DFT-PBEsol gives CoNiZnSn in P4mm a net magnetization of 0.17 μB/atom.

DFT-PBEsol gives CoAl in R-3m a net magnetization of 0.30 μB/atom.

DFT-PBE gives CoGe2Pd5Si in Pm, no. 6 a net magnetization of 0.12 μB/atom.

In experiments on BiFeO3 (perovskite), the saturation moment per atom is 0.01 μB (in a saturating field, 5 K, weak ferromagnetism of canted antiferromagnet, epitaxial film, SQUID magnetometry). DFT (r2SCAN) gives cubic BiFeO3 a net magnetization of 0.81 μB/atom.

LAK predicts that As4CoMn in P2/m, no. 10 (+2% isotropic strain within the (001) plane) has a net magnetization of 0.38 μB/atom.

DFT (r2SCAN) predicts that Cu2F4Fe in P4122, no. 91 has a net magnetization of 0.00 μB/atom.

Experiment gives unstrained AlCo2Ti (Fm-3m) a saturation moment per atom of 0.1875 μB (5 K, SQUID magnetometry). RPBE gives AlCo2Ti in P4/mmm, no. 123 (uniaxial strain ∥ [001]: -1.5%) a net magnetization of 0.24 μB/atom.

DFT-PBEsol predicts that IrNa4O6Ru in C2, no. 5 (uniaxial strain ∥ [100]: +1%) has a net magnetization of 0.25 μB/atom.